Heusler Cu₂TiIn
functional: HSE06
volume: 15.1 Å³/atom
experiment: volume 15.05 Å³/atom (diffraction)

Ta₂O₅ (tantalum pentoxide) [C2/c]
functional: r²SCAN
volume: 12.1 Å³/atom
experiment: Ta2O5 (Pmmm): volume 12.73 Å³/atom (diffraction)